Calculated properties

zircon-type TiSiO4 was studied in DFT (r2SCAN), where its E_form equals -3.05 eV per atom.

Within DFT (r2SCAN), SrAg2SiS4 in I222 is found to have an E_form of -1.02 eV per atom.

Within GW (G0W0 from r2SCAN), chalcopyrite MgSiP2 in I-42d (start: r²SCAN) is found to have a calculated energy gap of 2.34 eV. In the lab, it shows a band gap of 2.34 eV (chalcopyrite, UV-vis-NIR transmittance).

Within Boltzmann equation in r2SCAN, Ag2HgGeSe2S2 in C2 is found to have an average relative linewidth ⟨Γ/ω⟩ at 300 K from the r2SCAN phonon Boltzmann equation of 15.23 %.

Within PBEsol+DMFT at 600 K with no U on the anions, Mn2CrSbO6 in R3 (double counting: following, bands: pbesol, kelvin: 600, wavelength: 633) is found to have a calculated paramagnetic bandgap Eg in the dynamical mean-field theory optics calculation of 1.5 eV, a DMFT reflectance at 633 nm of 16 %, an optical absorption coefficient α at λ = 633 nm (DMFT) of 0.7 per μm, an E(α = 5 μm⁻¹) in DMFT (insulator) of 2.5 eV and a fraction of incident solar energy absorbed by the 200 nm insulating layer in DMFT of 22 %.

Within r2SCAN+rVV10, CuBe2GaTe4 in I-4 (temperature: 300) is found to have a lattice thermal conductivity along the most conductive direction at 300 K (BTE, r2SCAN) of 19.43 W m⁻¹ K⁻¹, a direction-averaged phonon thermal conductivity of the isotopically pure crystal at 300 K from the Boltzmann transport equation with r2SCAN of 19.71 W m⁻¹ K⁻¹, a four-phonon contribution to the total scattering rate of heat-carrying phonons at 300 K (BTE, r2SCAN) of 9.6 %, a thermal-conductivity-weighted median phonon mean free path at 300 K from r2SCAN BTE calculations of 236.1 nm, a r2SCAN-BTE κl ∥ a at 300 K of 19.43 W m⁻¹ K⁻¹ and a component of the lattice thermal conductivity tensor along b at 300 K (DFT-r2SCAN, BTE) of 19.43 W m⁻¹ K⁻¹.

Within DFT (r2SCAN), S4N2 in P42nm is found to have a calculated energy gap of 1.65 eV.

TaOsSb in F-43m was studied in DFT (r2SCAN), where its r2SCAN-BTE κl ∥ a at 300 K equals 26.13 W m⁻¹ K⁻¹, its component of the lattice thermal conductivity tensor along b at 300 K (DFT-r2SCAN, BTE) equals 26.13 W m⁻¹ K⁻¹, its c-axis lattice thermal conductivity at 300 K from the Boltzmann transport equation with r2SCAN equals 26.13 W m⁻¹ K⁻¹, its thermal-conductivity-weighted median phonon mean free path at 300 K from r2SCAN BTE calculations equals 65.4 nm, its direction-averaged phonon thermal conductivity of the isotopically pure crystal at 300 K from the Boltzmann transport equation with r2SCAN equals 26.50 W m⁻¹ K⁻¹ and its four-phonon contribution to the total scattering rate of heat-carrying phonons at 300 K (BTE, r2SCAN) equals 4.5 %.

Within r2SCAN+rVV10, the La5As4Br (100) surface in I4/m is found to have an E_surf of 0.96 J/m2.

Within r2SCAN, from the Fermi surface, Ti2Ga3 in P4/m is found to have a mean free-carrier plasma frequency ωpl of 3.59 eV.

Ga2Te3 in Imm2 was studied in G0W0 from r2SCAN (with r2SCAN's spin-orbit coupling added), where its smallest direct bandgap in single-shot GW (G₀W₀) with spin–orbit effects equals 1.31 eV and its calculated offset of the smallest direct gap above the band gap in G0W0 with SOC equals 0.07 eV.

Within r2SCAN+rVV10, CdIn4P4S in R3m is found to have a maximum eigenvalue of the hole effective-mass tensor of 20.13 m₀, a splitting between the top two valence bands at the VBM of 0.00 eV, a minimum splitting between the top two valence bands near the VBM of 0.00 eV and a depth of the highest opposite-spin valence state below the valence band maximum of 0.00 eV.

BaBiSe2F in P4/nmm was studied in HSE06 with spin-orbit coupling, where its E_inv (HSE06, negative for inverted bands) equals 3.32 eV, its HSE06+SOC band gap equals 0.54 eV and its topological gap (HSE06) equals 0.00 eV.

Within hybrid DFT (HSE06), CaIn2P2 in P63/mmc is found to have a calculated minimum vertical gap between the valence and conduction bands of 1.34 eV and a calculated Eg (with SOC) of 1.16 eV.

Within r2SCAN+rVV10, from the optical spectrum, Au12HgSn6 in R-3 is found to have an intraband plasma energy ħω_p of 4.36 eV.

YPt2Sn in P63/mmc was studied in DFT (r2SCAN), where its mass per unit volume equals 12.30 g/cc, its decomposition energy (negative if stable) equals -32 meV atom⁻¹, its cohesive energy (E_coh) equals 5.77 eV per atom and its DOS at the Fermi level equals 0.44 per eV per atom.